AgSeO3 (space group P21/m) was studied in r²SCAN+D3(BJ), where its calculated band gap equals 0.00 eV.
Within HSE06, a (11-20)-oriented slab of SrSn2Ge2 (about 10 Å thick (on the ordered crystal's own axes), with Pb for the outermost Sn) is found to have a calculated band gap of 0.00 eV.
Within HISS, Sc2Rh4Pt2B (space group I4/mmm) is found to have a calculated band gap of 0.00 eV.
Sc6RuCo (space group I4/mmm) was studied in HSE06, where its calculated band gap equals 0.00 eV.
The (010) surface of MoNiB2 (space group P21/m) (6.0 Å film) was studied in r2SCAN, where its calculated band gap equals 0.00 eV.
The (001) facet of RhNi4Cu4 (space group I4/mmm) (7.0 Å film) was studied in r2SCAN, where its calculated band gap equals 0.00 eV.
AlB2-type hafnium diboride (space group P6/mmm) was studied in LAK, where its calculated band gap equals 0.00 eV. In experiments on HfB2 (P6/mmm), the band gap is 0 eV (a metal, no gap).
Within HSE06, PtAg (space group P4/nmm) is found to have a calculated band gap of 0.00 eV.
Within HSE03, the (110) facet of WAlO4 (space group C2/m) (14.5 Å film) is found to have a calculated band gap of 1.75 eV.
Within HSE06, Ag5Al (space group P-62m) is found to have a calculated band gap of 0.00 eV.
The (100) facet of SrPtGa3 (space group I4mm) (13.1 Å film) was studied in HSE06, where its calculated band gap equals 0.00 eV.
The (001) facet of LaScO3 (lanthanum scandate) (space group P21/m) (6.4 Å film) was studied in HSE06, where its calculated band gap equals 4.62 eV. Experimentally, bulk LaScO3 (Pnma) has a band gap of 6.0 eV (onset of optical conductivity).